the Bethe-Salpeter equation (on r2SCAN's bands) run on tetragonal thorium nitride chloride [P4/nmm] finished: BSE binding energy of the lowest singlet exciton = 0.311 eV, energy of the lowest singlet exciton relative to the lowest triplet = 23.0 meV
r2SCAN+rVV10 run on hafnium indium carbide MAX phase [P63/mmc] finished: magnetic moment per atom = 0.00 μB/atom
HSE06 run on orthorhombic calcium indium telluride CaIn2Te4 [Cccm] finished: computed bandgap energy = 1.48 eV
GGA-PBEsol run on Zr2CI2 [P-3m1] finished: room-temperature resistivity = 37.8 μΩ cm
r2SCAN with spin-orbit coupling, by independent particles and with the shift to HSE06's gap run on tetragonal strontium tin telluride Sr3SnTe4 [I4/mmm], gap: HSE06, wavelength: 589, thickness: 500 finished: spread of the absorption onset energy E_onset between polarisations (with SOC) = 1.26 eV, solar cell efficiency limit η_max at 500 nm absorber thickness including spin-orbit interaction = 32.3 %, high-frequency dielectric constant in the independent-particle approximation with spin-orbit coupling = 9.34
r²SCAN run on cubic sodium technetium oxide NaTcO3 [Pm-3m] finished: theoretical density = 5.02 g/cm³, formation energy ΔEcp relative to the most competing phases = 5 meV/atom, density of states at the Fermi level = 0.41 per eV per atom
a sum over the Fermi surface (r2SCAN on LDA's structure, without spin-orbit coupling) run on orthorhombic yttrium rhodium germanide YRhGe [Pnma] finished: ρ0λ along the worst transport axis = 27.0 10⁻¹⁶ Ω m², current spin polarization (I_maj − I_min)/(I_maj + I_min) = 0.0 %
r²SCAN run on hexagonal magnesium thorium nitride MgThN2 [P63/mmc] finished: E_f = -1.27 eV per atom
GGA-PBE run on tetragonal calcium ytterbium gallium hydride CaYb2Ga2H2 [I4/mmm] finished: magnetic moment per atom = 0.00 μB/atom
r²SCAN run on Ba3SrSn3Si [Pmn21] finished: E_f = -0.72 eV per atom
r²SCAN run on Pd5TlP [P4/mmm] finished: E_f = -0.45 eV per atom
HSE06 run on CsSrAs [P-62m] finished: computed direct band gap = 0.75 eV
DD-r2SCANH with spin-orbit coupling run on trigonal Na2TlGe3Cl9 [P3c1] finished: computed bandgap energy = 4.57 eV
GGA-PBEsol run on Ba2Sr2Sn3Si [Imm2] finished: E_f = -0.64 eV per atom
GGA-PBEsol run on tetragonal sodium platinum hydride Na2PtH3 [P42/mmc] finished: magnetic moment per atom = 0.00 μB/atom
GGA-PBEsol run on orthorhombic zinc fluoride Zn3F7 [Cmmm], wavelength: 633, thickness: 10 finished: lowest plasma energy ħω_p over all polarisations = 0.62 eV, optical transmission window width above the lowest-energy plasmon = 4.12 eV, optical reflectivity at a wavelength of 633 nm = 42 %, localised surface plasmon Q factor (−ε1/ε2) for 633 nm light = 0.00, CIE 1976 lightness (L*) = 55, color coordinate a* = 19
r²SCAN run on triclinic NbOCl3·H2O [P1] finished: ω_max(Γ) without LO-TO splitting = 3616 cm⁻¹, position of the strongest Raman peak between 700 and 1400 cm⁻¹ = 722 cm⁻¹, Raman scattering efficiency of the strongest peak in the 700–1400 cm⁻¹ range = 1011.1 10⁻⁹ per cm and steradian, total Raman efficiency S_tot in the 700–1400 cm⁻¹ window without LO lines = 1590.8 10⁻⁹ per cm and steradian, area of the dominant Raman band in the 700–1400 cm⁻¹ window normalised to the whole-spectrum area = 35 %
r2SCAN+rVV10, averaged at 300 K run on Sr3In2As4 [C2/c] finished: mean hole effective mass mh* = 0.32 m0
r2SCAN with the coupling to phonons run on Pt4PbSb7 [R3] finished: linear specific heat coefficient at the r2SCAN level = 11.68 mJ/(mol K²)
r²SCAN run on orthorhombic tungsten aluminum silicide W9Al2Si [Immm] finished: theoretical density = 15.65 g/cm³, formation energy ΔEcp relative to the most competing phases = 246 meV/atom, cohesive energy (E_coh) = 6.81 eV per atom, density of states at the Fermi level = 0.66 per eV per atom
HSE06 run on tetragonal cesium cadmium hydride Cs2CdH4 [I4/mmm] finished: computed direct band gap = 3.04 eV
r2SCAN+rVV10 run on SbPSe3 [R3m] finished: computed Kane energy at the minimum direct band gap = 2.36 eV
HSE06 run on hexagonal aluminum nitride [P63/mmc] finished: computed direct band gap = 6.78 eV, theoretical density = 4.07 g/cm³, formation energy ΔEcp relative to the most competing phases = 319 meV/atom; vs lab value: AlN (F-43m): smallest direct gap = 5.93 eV (film, spectroscopic ellipsometry); AlN (wurtzite, P63mc): density = 3.26 g/cm³ (300 K)
r²SCAN run on monoclinic K2NbO3(OH) [Cc] finished: max. k_t² = 43.5 %, piezoelectric charge coefficient d33 along the direction of its maximum = 58.8 pC/N, maximum longitudinal piezoelectric stress coefficient = 5.40 C/m², max. clamped-film piezoelectric constant e31,f = 3.52 C/m², highest longitudinal piezoelectric g constant = 90.6 mV m/N, maximum energy harvesting figure of merit e31,f²/ε = 21.3 GPa